DFT results

Formula	Space group	System	Theory	Remark	Result	observed
GaMn3RuSb5	R3m	-	r²SCAN+rVV10	the magnetic order is undecided	total magnetic moment per atom 0.00 μ_B/atom	-
B2GaO6Y	C2	-	r²SCAN+rVV10	-	D_calc 4.31 g/cm^3; formation energy with respect to competing phases 119 meV per atom; energy of cohesion 6.50 eV per atom	-
MoO5Zr	P-1	-	r²SCAN+rVV10	-	E_f -2.79 eV per atom	-
CuO	Cccm	-	HSEsol	-	largest atom-resolved magnetic moment 0.68 μB; μ_0M 0.00 T	CuO (C2/c): ordered moment 0.64 μB (for Cu)
AsO3Tl	P2_1	-	AFQMC on cohesion (with the RPA's size correction)	-	E_coh (AFQMC) 3.96 eV per atom; relative correlation contribution to the cohesive energy 55 %	-
karrooite (MgO5Ti2)	Cmcm	spin polarization neglected	r²SCAN+U	-	D_calc 3.64 g/cm^3	MgO5Ti2 (Cmcm): density 3.58 g/cm³
AlF7Pb	Imma	-	r²SCAN	-	bulk elastic modulus 31 GPa	-
FeInIrS5	P2/m	-	r²SCAN+rVV10	-	total magnetic moment per atom 0.00 μ_B/atom	-
Al6O12W (11-26)	R-3	-	r²SCAN	-	surface formation energy 1.66 J/m2	-
Cs4InLiSn3	P1	-	HSE06	-	calculated min. direct gap 0.94 eV; calculated band gap with SOC 0.73 eV	-
Y2CoSe2F4	P-1	-	r²SCAN+rVV10	-	largest atom-resolved magnetic moment 1.85 μB; μ_0M 0.00 T; magnitude of the spin polarization at the Fermi level 0.00 %	-
CoCuGaPd5S2	I-4m2	double counting: fixed, bands: pbesol, kelvin: 600	PBEsol+DMFT at 600 K with a fixed double counting	-	smaller of the magnetic-ion shares of the valence and conduction band edge states in DMFT, taken as 0 when no gap exists or a wide band sets it 0.00 %	-
C2Mo7	Pmn2_1	-	r²SCAN	-	V/N 13.5 Å^3/atom	-
CCoCr3NiSi (100)	F-43m	-	r²SCAN	-	E_vac − E_F 3.81 eV	-
HfMnSn2	Cm	-	r²SCAN	-	E_f -0.16 eV per atom	-
CdHoMnO6Sc	Pm	-	r²SCAN+U	-	D_calc 7.00 g/cm^3	-
Cs10Rb2TiPb5Sn3S4	P1	-	HSE06	-	calculated min. direct gap 1.28 eV	-
FeO5ScTa	P2_1	-	r²SCAN+U	-	D_calc 5.83 g/cm^3	-
Ge2Ta	I4/mcm	-	the learned potential PET-MAD, at its own relaxed structure and not DFT's	-	equilibrium volume predicted by a machine-learned interatomic potential 17.97 Å^3/atom; MLIP formation energy (MLIP-relaxed structures) 0.028 eV per atom; energy relative to competing phases from a machine-learning potential at its own optimized geometries 249 meV per atom	Ge2Ta (P6222): volume 15.79 Å³/atom (diffraction)
AlB4Y	Pbam	-	r²SCAN	-	rigidity modulus 158 GPa; elastic modulus (E) 367 GPa	-
ZrTi2Co	Cmcm	-	r²SCAN	-	bulk elastic modulus 120 GPa	-
O6PdSiTe	P312	-	HSE06	-	calculated band gap E_g 3.53 eV	-
Al2C	I41/amd	-	r²SCAN	-	total magnetic moment per atom 0.00 μ_B/atom	-
AlMn4MoNbSn (112)	P4/mmm	-	r²SCAN+rVV10	-	surface formation energy 1.88 J/m2	-
Cr2SnTe5	C2/m	-	r²SCAN+rVV10	the magnetic order is undecided	total magnetic moment per atom 0.00 μ_B/atom	-
CuMoSi2	C2/c	-	r²SCAN	-	E_f -0.30 eV per atom	-
Bi2GaGe	P-3m1	-	r²SCAN+rVV10	-	E_f 0.20 eV per atom	-
CoInLaO5	P2_1/c	-	r²SCAN+U	-	E_f -2.06 eV per atom	-
FeGe	P4/mmm	-	r²SCAN	-	total magnetic moment per atom 0.00 μ_B/atom	FeGe (B20, P213): saturation moment per atom 0.5 μB (bulk, field-saturated helimagnet)
BeF6Pd (10-1)	P2_1/c	-	r²SCAN	-	E_vac − E_VBM 9.29 eV	-
C3Hf2V2 (31-1)	C2/m	-	r²SCAN	-	surface formation energy 2.12 J/m2	-
Al3CrO6 (0001)	R32	-	r²SCAN+U	-	surface formation energy 1.73 J/m2	-